First-principles data

## corundum-type V2O3 (R-3c)
DFT-PBE results
longitudinal acoustic velocity (vL): 8.16 km s⁻¹
shear-wave speed: 4.38 km s⁻¹
θD: 674 K
measured: longitudinal speed of sound 7.517 km/s (α-Al2O3 type (trigonal), single crystal, 273 K, Hill average, ultrasonic pulse), transverse speed of sound 4.058 km/s (α-Al2O3 type (trigonal), single crystal, 273 K, Hill average, ultrasonic pulse), Debye temperature 580 K

## α-Li3BO3
r²SCAN+rVV10 results
static εr: 6.5
measured: static permittivity 5 (ceramic, microwave frequency)

## orthorhombic YAlO3 (Pnma, #62)
vdW-DF2 results
elastic constant C33: 345 GPa
elastic constant C44: 127 GPa
elastic constant C66: 149 GPa

## zircon-type LuVO4 (I41/amd, #141)
r²SCANh results
frequency of the highest optical mode at Γ with LO–TO splitting: 992 cm⁻¹

## cubic SrCl2
DFT-PBE results
zone-center TO phonon frequency: 126 cm⁻¹
measured: zone-centre TO phonon 141 cm⁻¹ (fluorite, F1u mode, infrared)

## alpha-quartz GeO2 (P3121, #152)
vdW-DF3-opt2 results
a-axis length: 4.958 Å
lattice constant c: 5.701 Å
measured: a = 4.97, c = 5.65 Å (low-quartz structure, hexagonal)

## Ba5(BO3)3F (Pnma)
PBE0 results
theoretical electronic band gap: 6.35 eV
measured: optical gap 5.3 eV (orthorhombic, Sr5(BO3)3F type, single crystal, 300 K, optical absorption)

## defect chalcopyrite HgGa2S4, single point on the r2SCAN geometry
evGW0 results
theoretical electronic band gap: 3.14 eV
measured: band gap 2.84 eV

## chalcopyrite ZnSiP2 (I-42d, #122)
BLYP results
V/N: 20.3 Å³/atom

## Ta4AlC3 MAX phase
RPBE results
shear modulus (isotropic average): 144 GPa
isotropic modulus of elasticity E: 357 GPa
Poisson's ratio (polycrystalline average): 0.240
elastic constant C11: 440 GPa
elastic constant C12: 124 GPa
elastic constant C13: 133 GPa
measured: shear modulus 132 GPa (β, 413 MAX phase), Young's modulus 324 GPa, Poisson's ratio 0.23 (β)

## tetragonal InPS4 (I-4, #82)
DFT-r2SCAN results
E_form: -0.49 eV/atom

## monoclinic RbBiGeS4 (P21/c, #14)
DFT-r2SCAN results
cohesive energy: 3.42 eV/atom

## CuV2S4 (Fd-3m)
PBE0 results
V/N: 17.4 Å³/atom

## CaV2O6 (C2/m)
PBE+D3 results
high-frequency dielectric constant ε∞: 4.08

## Y3Al5O12 garnet
PBE0 results
remark: the highest of several
νLO(Γ): 861 cm⁻¹

## hexagonal Bi3(TeO6)(BO3) (P63, #173), single point on the r2SCAN geometry
G0W0 and the Bethe-Salpeter equation, for the lowest exciton, which may be dark or indirect results
remark: estimated for the indirect exciton, with the direct one at 4.39 eV
theoretical optical bandgap: 4.25 eV

## monoclinic Rb3Ta2AsS11 (Cc, #9)
BLYP results
remark: it relaxed far from the starting structure
a-axis length: 15.259 Å
b: 13.917 Å
lattice constant c: 10.211 Å
angle β between lattice vectors a and c: 97.48 degrees

## wurtzite CdS
DFT (LDA) results
elastic constant C33: 104 GPa
elastic constant C44: 15.8 GPa
elastic constant C66: 17.7 GPa
measured: C33 94.8 GPa (wurtzite), C44 15 GPa (wurtzite, 300 K), C66 16.3 GPa (wurtzite, single crystal)

## fcc Cs
r²SCANh results
a-axis length: 7.926 Å

## X2-Y2SiO5 (C2/c, #15)
DFT-r2SCAN results
V/N: 13.4 Å³/atom
measured: volume 13.83 Å³/atom (diffraction)

## rock-salt LaN
rVV10 results
longitudinal acoustic velocity (vL): 5.68 km s⁻¹
shear-wave speed: 3.22 km s⁻¹
θD: 399 K
measured: Debye temperature 300 K (B1, calorimetric, computed per mole of metal atoms only, low-temperature specific heat)

## HoIr2 (Fd-3m)
RPBE results
a-axis length: 7.602 Å
measured: a = 7.49 Å (C15 Cu2Mg type)

## cubic Fe2MnGa (Fm-3m, #225)
DFT (LDA) results
E_form: -0.06 eV/atom

## monoclinic Cs2SnP2Se6 (P21/c, #14), r2SCAN+rVV10 optimized structure
HISS results
theoretical smallest direct gap: 3.04 eV
measured: band gap 2.06 eV (monoclinic)

## cotunnite-type BaI2
DFT-r2SCAN results
V/N: 43.6 Å³/atom
measured: volume 42.18 Å³/atom (diffraction)

## TlBiS2 (R-3m)
DFT-HSE06 results
theoretical electronic band gap: 0.99 eV
measured: band gap 0.4 eV

## K2Hg(CN)4 (Fd-3m)
vdW-DF-cx results
a-axis length: 12.853 Å
measured: a = 12.786 Å (cubic)

## C15 TmPt2
revTPSS results
remark: 4f moments left out
total magnetic moment per atom: 0.00 μB per atom

## diamond-cubic Ge (Fd-3m), on the r2SCAN structure
QSGW results
theoretical smallest direct gap: 1.02 eV

## Lu5Sn3 (P63/mcm)
B3LYP results
V/N: 27.2 Å³/atom

## rutile MnF2 (P42/mnm, #136)
BLYP results
E_form: -2.50 eV/atom
measured: formation enthalpy -803 kJ/mol (298 K)

## cubic YB6 (Pm-3m, #221)
DFT-PBEsol results
longitudinal acoustic velocity (vL): 8.65 km s⁻¹
shear-wave speed: 4.55 km s⁻¹
θD: 634 K
measured: Debye temperature 706 K (CaB6-type cubic, single crystal, calorimetric, low-temperature specific heat)